Computed values

r²SCAN+D4 run on As1 Sc1 Te1 [Pnma, orthorhombic], (1 0 3)-oriented surface finished: γ_surf = 0.8 J m⁻²
r2SCAN run on Si2 Zr3 [P4/mbm, tetragonal], (2 0 1)-oriented surface finished: workfunction = 3.9 eV
r²SCAN+U run on Cr2 Fe5 Li5 O12 [C2, monoclinic] finished: maximum magnetic moment on an individual atom = 3.95 Bohr magnetons, energy of the lowest non-ferromagnetic order relative to the ferromagnetic state = -50 meV per magnetic atom
r2SCAN run on Al2 Cu3 Pd4 [I4/mmm, tetragonal], (0 0 1)-oriented surface finished: γ_surf = 1.7 J m⁻²
HSE06 run on ordered Mg₀.₂Hg₀.₈S [I-4m2, tetragonal] finished: computed E_g = 1.0 eV
r²SCAN+U run on Ca2NiTeO6 [P21/c] finished: density = 5.18 g/cm3, energy relative to competing phases = -15 meV atom⁻¹
TASK run on orthorhombic strontium digermanide finished: excess of the minimum direct energy gap over E_g (DFT, TASK functional) = 0.24 eV
r2SCAN run on L12 Ni₃Sn [Pm-3m, cubic] finished: enthalpy of formation = -0.1 eV atom⁻¹ [experimental value: Ni3Sn (P63/mmc): formation enthalpy = -93.8 kJ/mol]
HSE06, on the structure from r²SCAN run on monoclinic Y₂MoO₆ finished: electronic contribution to the relative permittivity at the HSE06 level = 4.11
r²SCAN+rVV10 run on BiTe [Fm-3m] finished: enthalpy of formation = -0.1 eV atom⁻¹ [experimental value: BiTe (P-3m1): formation enthalpy = -34 kJ/mol (298 K, EMF of concentration cells)]
HSE06 run on Bi1 Cl2 Nd1 O2 [P4mm, tetragonal] finished: κ_L along the highest-κ_L direction (BTE, HSE06, 300 K) = 3.72 W/(m K)
HSE06, on the structure from r²SCAN+rVV10, of the electrons alone, at long wavelengths run on As2 S2 Te1 [R-3m, rhombohedral] finished: HSE06 birefringence = 2.276, index of refraction calculated with HSE06 = 5.047
HSE06 run on Ca3GdTe4 [R-3m] finished: computed E_g = 0.0 eV
r2SCAN run on O6 V1 Y3 [R-3, rhombohedral], (12-32)-oriented surface finished: γ_surf = 1.5 J m⁻²
Boltzmann equation in the hybrid HSE06 run on Gd2 O5 Zr1 [Pnma, orthorhombic], temperature: 300 (remark: without scattering by spins) finished: Tr(κ_ph)/3 at 300 K at the HSE06 level = 4.85 W/(m K), min. principal κ_L (300 K, BTE, HSE06) = 3.72 W/(m K), lattice thermal conductivity anisotropy ratio κ_max/κ_min at 300 K (BTE, HSE06) = 1.88
r2SCAN run on Ni3PdSi4 [P21/m] finished: enthalpy of formation = -0.5 eV atom⁻¹